| Compound | Space group | System | Method | Remark | Result | experimental value |
|---|---|---|---|---|---|---|
| B2 CoGa | Pm-3m | - | r2SCAN meta-GGA | - | atomic volume 11.5 Å3/atom | volume 11.98 Å³/atom (diffraction) |
| VZrSiGe | Pmm2, orthorhombic | biaxial ε∥ = +2.4%, (001) plane | DFT (PBE) | - | atomic volume 16.8 Å3/atom | - |
| InGaO3 | R-3 | -1.5% uniaxial strain along [11-20] | PET-OMat-S (machine-learned potential) | - | E(ε) − E(0) 1.637 meV atom⁻¹; applied uniaxial stress (σ > 0 for tension) -2.981 GPa | - |
| zirconium nitride (Zr₃N₄) | I-43d, cubic | - | PET-MAD-S 1.6+D3(BJ) (machine-learned potential) | - | formation energy from the elements -1.64 eV/atom | - |
| intermetallic Nb₂Mo₄IrPt | Pm, monoclinic | ε_[010] = +1.6%, uniaxial | r2SCAN meta-GGA | - | calculated E_gap 0.00 eV | - |
| strontium copper cobalt oxide (Sr₂CuCoO₆) | P4/mmm, tetragonal | - | DFT (PBEsol) | - | average DOS within approximately ±0.2 eV of the Fermi level 0.651 states/eV per atom; DOS spin polarization near EF -62.47 %; maximum local spin moment 1.852 μ_B | - |
| intermetallic TlGaBi₂ | P4/mmm, tetragonal | uniaxial strain ∥ [100]: +1.6%, transverse dimensions constant | DFT (PBE) | - | calculated E_gap 0.00 eV | - |
| MgCd₅S₅Se | P31m, trigonal | - | PET-OMat-S (machine-learned potential) | - | K0 52 GPa | - |
| scandium aluminum nitride (Sc₂AlN₃) | P-3m1, trigonal | uniaxial strain ∥ [0001]: +1.6%, transverse dimensions constant | CHGNet 0.3.0+D3(BJ) (machine-learned potential) | without LO-TO splitting | highest-frequency Γ mode without LO–TO splitting 652 1/cm | - |
| SnGe₃O₈ | Immm, orthorhombic | ε_[010] = +1.2%, uniaxial | rigid-ion Morse (force field) | - | atomic volume 10.1 Å3/atom | - |
| CsTiV2O7 | P2/c | - | PBE+U | - | lattice parameter a 9.014 Å; length of lattice vector b 4.979 Å; c 7.131 Å; lattice parameter β (conventional cell) 100.4 ° | - |
| Ga₂InBP₄ | P3m1, trigonal | - | r2SCAN meta-GGA | - | atomic volume 19.4 Å3/atom | - |
| indium iron oxide (InFe₃O₆) | R3, rhombohedral | - | PET-OMat-S (machine-learned potential) | - | K0 172 GPa | - |
| Sn₄GeS₃Te₂ | Cm, monoclinic | - | PET-MAD-S 1.6 (machine-learned potential) | doubtful: it relaxed to a cell whose proportions differ from the given one's by over 8%; without LO-TO splitting | highest-frequency Γ mode without LO–TO splitting 241 1/cm | - |
| Cd2SeTe | P3m1 | -3% uniaxial strain along [1-100] | DFT (PBEsol) | - | lattice parameter a 4.352 Å; c 7.298 Å; density 5.855 g/cm^3; mean distance to the closest neighbouring atom 2.664 Å; minimum distance from Te to its nearest neighbors 2.754 Å; longest Te–neighbour distance in the first coordination sphere 2.800 Å | - |
| Al₂AsSb | P-4m2, tetragonal | - | PET-OMat-S (machine-learned potential) | - | elastic constant C44 41.81 GPa; Poisson's ratio (Voigt–Reuss–Hill average) 0.260; empirically predicted hardness HV 4.940 GPa; longitudinal acoustic velocity (polycrystalline average) 5.096 km/s; transverse elastic wave velocity in the polycrystal 2.901 km/s; ΘD (elastic) 320.9 K | - |
| magnesium beryllium selenide (MgBeSe₂) | R-3m, rhombohedral | - | r2SCAN meta-GGA | - | atomic volume 17.6 Å3/atom | - |
| ruthenium silicide (RuSi) | P6₃/mmc, hexagonal | - | DFT (PBE) | - | average DOS within approximately ±0.2 eV of the Fermi level 0.538 states/eV per atom; mean Fermi speed 2.373 10⁵ m/s; total energy with respect to the P213 structure 240.1 meV atom⁻¹ | - |
| ZrMoN2 | P-3m1 | - | DFT (PBEsol) | - | lattice parameter a 2.935 Å; c 5.804 Å; density 8.254 g/cm^3; mean distance to the closest neighbouring atom 2.205 Å; minimum distance from N to its nearest neighbors 2.178 Å; longest N–neighbour distance in the first coordination sphere 2.285 Å | - |
| intermetallic CoAl₂Cu | P-6m2, hexagonal | - | PET-OMat-S (machine-learned potential) | - | atomic volume 13.0 Å3/atom | - |
| antiperovskite InSc₃N | - | - | WC | - | average DOS within approximately ±0.2 eV of the Fermi level 0.462 states/eV per atom | - |
| titanium tungsten aluminum carbide (Ti₃W₃Al₂C₄) | P-3m1, trigonal | - | PET-OMat-S (machine-learned potential) | - | wavenumber of the lowest-lying optical phonon at the Brillouin zone centre (negative if imaginary) 53.99 1/cm | - |
| Ge₂Sb₂Se₂Te₃ | Cm, monoclinic | biaxial ε∥ = -1.5%, (100) plane | DFT (PBEsol) | - | longest Se–neighbour distance in the first coordination sphere 3.178 Å; strain perpendicular to the (100) plane 0.454 % | - |
| hafnium niobium oxide (HfNb₃O₈) | Pmmm, orthorhombic | biaxial ε∥ = +1.6%, (001) plane | r2SCAN meta-GGA | - | lattice parameter a 3.069 Å; length of lattice vector b 6.974 Å; c 6.884 Å; density 6.595 g/cm^3; mean distance to the closest neighbouring atom 2.050 Å; minimum distance from Hf to its nearest neighbors 2.071 Å | - |
| indium gallium aluminum phosphide (InGaAl₃P₅) | Imm2, orthorhombic | biaxial ε∥ = -1.2%, (010) plane | PBE+D4 | - | atomic volume 20.9 Å3/atom | - |
| SnSi₃O₈ | P2/m, monoclinic | ε_[001] = -0.75%, uniaxial | DFT (PBEsol) | - | lattice parameter a 4.326 Å; length of lattice vector b 2.820 Å; c 8.709 Å; density 5.172 g/cm^3; mean distance to the closest neighbouring atom 1.808 Å; minimum distance from Sn to its nearest neighbors 1.988 Å | - |
| SnPbSeTe | P4/mmm, tetragonal | ε_[100] = +1.5%, uniaxial | r2SCAN meta-GGA | - | E(ε) − E(0) 1.161 meV atom⁻¹; applied uniaxial stress (σ > 0 for tension) 0.821 GPa | - |
| strontium palladium tungsten oxide (Sr₂PdWO₆) | Fm-3m, cubic | - | PET-OMat-S (machine-learned potential) | - | atomic volume 13.7 Å3/atom | - |
| scandium indium gallium nitride (Sc₂In₂GaN₅) | R3m, rhombohedral | - | DFT (PBEsol) | - | lattice parameter a 3.187 Å; c 38.71 Å; density 6.719 g/cm^3; mean distance to the closest neighbouring atom 2.231 Å; minimum distance from In to its nearest neighbors 2.290 Å; longest In–neighbour distance in the first coordination sphere 2.315 Å | - |
| intermetallic TiPdAl₂ | Fm-3m, cubic | at p = 4.5 GPa | DFT (PBEsol) | doubtful | maximum local spin moment 0.675 μ_B | - |
| Ge2Si | I-4m2 | -2% biaxial strain in the (110) plane | Tersoff (force field) | without LO-TO splitting | highest-frequency Γ mode without LO–TO splitting 458 1/cm | - |
| Al₂GaP₂Sb | P3m1, trigonal | - | DFT-LDA | - | wavenumber of the lowest-lying optical phonon at the Brillouin zone centre (negative if imaginary) 54.19 1/cm | - |